Simulation summary

formula  space group  method  result  measured
SnSi3S8  P1  DD-RSH-CAM with spin-orbit coupling  calculated minimum direct energy gap less the fundamental gap with the dielectric-dependent range-separated hybrid DD-RSH-CAM 0.06 eV  -
CoF4  I-43m, #217  r2SCAN  crystallographic density D_x 2.85 g/cc; energy relative to competing phases 48 meV atom⁻¹; cohesive energy E_c 3.41 eV/atom  -
AuKS  Cmcm, #63  r2SCAN  mean atomic volume 27.6 Å^3/atom  volume = 26.89 Å³/atom (diffraction)
Sr3Fe4O8Cl2  C2/m  r2SCAN  crystallographic density D_x 4.29 g/cc; energy relative to competing phases 54 meV atom⁻¹; cohesive energy E_c 5.14 eV/atom  -
Si2O3Br2  P321  HSE06  calculated band gap 6.21 eV  -
LaO4SrTi  I4mm, #107  r2SCAN  site magnetic moment (max.) 0.53 μB; magnetisation μ_0M 0.00 T; absolute DOS spin polarization at E_F 0.0 %; FM stabilisation energy against the most favourable competing order -6.5 meV per magnetic atom  -
CeF6Na2  P321, #150  r2SCAN  shear modulus 26.3 GPa; Young modulus 69 GPa  -
Cl3OP  P21/c, #14  r2SCAN+D4  net magnetic moment μ 0.00 μB per atom  -
F3PbTl  R3c, #161  PBE0  mean atomic volume 20.9 Å^3/atom  -
O3SV  Pnma, #62  PBE  site magnetic moment (max.) 2.19 μB; magnetisation μ_0M 0.00 T; FM stabilisation energy against the most favourable competing order -28 meV per magnetic atom  -
Cu2F7Li2  Cc, #9  r2SCAN  mean atomic volume 11.5 Å^3/atom  -
N2O6Zn  R-3, #148  r2SCAN+rVV10  net magnetic moment μ 0.00 μB per atom  -
NiS4SeTa2  Cmcm, #63  r2SCAN+rVV10  net magnetic moment μ 0.00 μB per atom  -
F2MnNa3O3Sc  P3m1, #156  r2SCAN+U  calculated band gap 2.67 eV  -
GeSiH2Cl6  Pmn21  PBE0  mean atomic volume 33.4 Å^3/atom  -
Ba2Cd(BO3)2  R-3m  HSE06  net magnetic moment μ 0.00 μB per atom  -
CsNaTe  P4/nmm, #129  HSE06  calculated minimum direct band gap 2.99 eV  -
C3NiS2Ta4  R-3m, #166  a learned potential, which relaxed it where DFT didn't  V (MLIP-relaxed) 12.74 Å^3/atom; formation energy from geometry optimization with a machine learning interatomic potential alone -0.767 eV/atom; energy above hull after MLIP-only relaxation 69 meV atom⁻¹  -
Si2Ta  I4/mmm, #139  r2SCAN  mean atomic volume 14.5 Å^3/atom  Si2Ta (P6422): volume = 14.47 Å³/atom (diffraction)
ThCo2Si2  I4/mmm  r2SCAN  formation energy per atom -0.74 eV/atom  -
KCuPdO2  Imma  r2SCAN  O-p weight at the VB edge 22 %; VB-edge orbital contribution from Cu(d) 35 %  -
Cs2HfF6  Fm-3m  HSE06  mean atomic volume 23.2 Å^3/atom  Cs2HfF6 (P-3m1): volume = 19.65 Å³/atom (diffraction)
RaTe2  I4/mcm, #140  r2SCAN+rVV10  crystallographic density D_x 6.45 g/cc; energy relative to competing phases 9 meV atom⁻¹; cohesive energy E_c 3.58 eV/atom  -
MgZn3Se4  I-42m  HSE06  mean atomic volume 23.9 Å^3/atom  -